Q: What does DFT-PBEsol give for Sn substituting for Hf (Sn_Hf) (next to 4 C and 2 N) in Hf4C3N (Pm-3m, #221) (substituted fraction x = 1/16)?
A: The lattice parameter a is 4.586 Å, the mean dopant–neighbour distance over the 6 closest atoms is 2.324 Å and the per-atom volume change ΔV/V0 is 0.583 %.

Q: What does DFT-PBE give for N substituting for O (N_O) (site 5 of 5) in Pb2HfSnO6 (Amm2, #38) (with 16.7% nitrogen)?
A: The lattice parameter a is 4.176 Å, the b is 8.277 Å, the c lattice constant is 8.467 Å, the mean dopant–neighbour distance over the 2 closest atoms is 2.189 Å and the per-atom volume change ΔV/V0 is 1.792 %.

Task: estimate the DFT-PBEsol result for Au substituting for Pd (Au_Pd) in pyrite palladium diselenide (substituted fraction x = 1/8).
Answer: lattice parameter a 6.187 Å, mean dopant–neighbour distance over the 6 closest atoms 2.680 Å and per-atom volume change ΔV/V0 1.700 %

Q: What does DFT-PBEsol give for a (100)-oriented film of TiSe (titanium monoselenide) (approximately 10 Å thick)?
A: The lattice parameter a is 3.409 Å, the b is 6.175 Å, the average nearest-neighbor distance is 2.490 Å and the vertical height h between the lowest and highest atoms is 9.820 Å.

Q: What does DFT-PBE give for Ti3Ta3C4Si2 (P3m1, #156)?
A: The lattice parameter a is 3.128 Å and the c lattice constant is 17.78 Å.

Q: What does DFT-PBEsol give for AlSb (aluminum antimonide) (Cmcm, #63)?
A: The lattice parameter a is 5.605 Å, the b is 6.272 Å, the c lattice constant is 5.221 Å, the crystallographic density Dx is 5.384 g/cm³, the average nearest-neighbor distance is 2.802 Å and the smallest interatomic separation is 2.802 Å.
Experimentally, AlSb (F-43m) has a density of 4218 kg/m³, or 4.218 g/cm³ (298 K).

Task: estimate the PBE+D3(BJ) result for CeZrO2S2 (R3m, #160).
Answer: lattice parameter a 3.778 Å, c lattice constant 26.36 Å, crystallographic density Dx 5.007 g/cm³, average nearest-neighbor distance 2.362 Å and average interlayer spacing 8.788 Å

Task: estimate the DFT-PBEsol result for a 2D sheet of CuO (cupric oxide).
Answer: lattice parameter a 3.813 Å and vertical height h between the lowest and highest atoms 0.514 Å

Task: estimate the DFT-PBE result for W substituting for Hf (W_Hf) (site 3 of 3) in Hf5ZrN6 (P-6m2, #187) (with 20% tungsten).
Answer: lattice parameter a 3.106 Å, c lattice constant 16.56 Å, mean dopant–neighbour distance over the 6 closest atoms 2.198 Å and per-atom volume change ΔV/V0 -2.429 %

Task: estimate the DFT-PBEsol result for V substituting for Ti in ZrTiN2 (R-3m) (1 in 7).
Answer: lattice parameter a 3.104 Å, c lattice constant 15.12 Å, mean dopant–neighbour distance over the 6 closest atoms 2.147 Å and per-atom volume change ΔV/V0 -0.567 %

Q: What does DFT (r2SCAN) give for S substituting for Cl (S_Cl) (site 4 of 8) in ordered Mg0.25Zn0.75Cl2 (P1, #1) (substituted fraction x = 1/16)?
A: The lattice parameter a is 6.106 Å, the b is 6.518 Å, the c lattice constant is 7.781 Å, the mean dopant–neighbour distance over the 2 closest atoms is 2.280 Å and the per-atom volume change ΔV/V0 is -0.863 %.

Q: What does DFT-PBEsol give for Hf2TiVSi8 (Cm, #8)?
A: The lattice parameter a is 15.48 Å, the b is 3.576 Å, the c lattice constant is 7.166 Å, the crystallographic density Dx is 6.427 g/cm³, the average nearest-neighbor distance is 2.500 Å and the ∠(a, c) of the conventional cell is 117.6 degrees.

Q: What does DFT-PBEsol give for ordered AlAs0.75Sb0.25 (Cm, #8) (ε_biaxial = +1.2%, strain plane (10-10) in the ordered-cell basis)?
A: The lattice parameter a is 7.055 Å, the b is 4.149 Å and the c lattice constant is 13.78 Å.

Q: What does DFT-PBE give for a sheet of YCI?
A: The lattice parameter a is 3.902 Å, the b is 7.315 Å and the vertical height h between the lowest and highest atoms is 6.953 Å.

Q: What does DFT-PBE give for PtSb2 (P-3m1)?
A: The lattice parameter a is 4.029 Å, the c lattice constant is 5.261 Å, the crystallographic density Dx is 9.850 g/cm³, the average nearest-neighbor distance is 2.705 Å and the smallest interatomic separation is 2.705 Å.
Experiment gives PtSb2 (Pa-3) a density of 10.964 g/cm³ (300 K).

Q: What does DFT-PBEsol give for Bi substituting for Te (Bi_Te) in ordered ZnSe0.5Te0.5 (P-4m2, #115) (substituted fraction x = 1/8)?
A: The lattice parameter a is 4.143 Å, the c lattice constant is 5.878 Å, the mean dopant–neighbour distance over the 4 closest atoms is 2.623 Å and the per-atom volume change ΔV/V0 is 0.407 %.

Q: What does DFT (r2SCAN) give for Ga substituting for Sn (Ga_Sn) in half-Heusler ZrPtSn (substituted fraction x = 1/16)?
A: The lattice parameter a is 6.369 Å, the mean dopant–neighbour distance over the 4 closest atoms is 2.720 Å and the per-atom volume change ΔV/V0 is -0.412 %.

Task: estimate the DFT-PBEsol result for ordered Mg0.5Zn0.5S0.25Te0.75 (Cm, #8).
Answer: lattice parameter a 14.33 Å, b 4.261 Å, c lattice constant 7.423 Å, crystallographic density Dx 4.431 g/cm³, average nearest-neighbor distance 2.529 Å and ∠(a, c) of the conventional cell 100.6 degrees

Task: estimate the DFT-PBEsol result for Pb substituting for In (Pb_In) in InScGaAlO6 (R3, #146) (substituted fraction x = 1/4).
Answer: lattice parameter a 5.152 Å, c lattice constant 14.01 Å, mean dopant–neighbour distance over the 6 closest atoms 2.346 Å and per-atom volume change ΔV/V0 1.349 %

Task: estimate the PBE+D3(BJ) result for NbWMo2S8 (Pm, #6).
Answer: lattice parameter a 6.954 Å, b 3.201 Å, c lattice constant 9.450 Å, crystallographic density Dx 5.760 g/cm³, average nearest-neighbor distance 2.404 Å and ∠(a, c) of the conventional cell 96.41 degrees

Q: What does rev-vdW-DF2 give for SnBiSbTe4 (R3m, #160)?
A: The lattice parameter a is 4.404 Å and the c lattice constant is 41.69 Å.

Task: estimate the DFT-PBEsol result for Ge substituting for N (Ge_N) (site 3 of 4) in ordered Ga0.75Al0.25N (P3m1, #156) (substituted fraction x = 1/16).
Answer: lattice parameter a 3.201 Å, c lattice constant 10.55 Å, mean dopant–neighbour distance over the 4 closest atoms 2.241 Å and per-atom volume change ΔV/V0 5.049 %

Q: What does DFT-PBEsol give for BaCd2Sb2 (P-3m1, #164)?
A: The lattice parameter a is 4.771 Å and the c lattice constant is 7.976 Å.
Measurements on it find a = 4.77, c = 8.08 Å (single crystal, single-crystal X-ray diffraction).

Q: What does r2SCAN+D3(BJ) give for Se substituting for Te in HfSiTe (P4/nmm) (1 in 8)?
A: The lattice parameter a is 3.622 Å, the c lattice constant is 9.843 Å, the mean dopant–neighbour distance over the 4 closest atoms is 2.749 Å and the per-atom volume change ΔV/V0 is -1.480 %.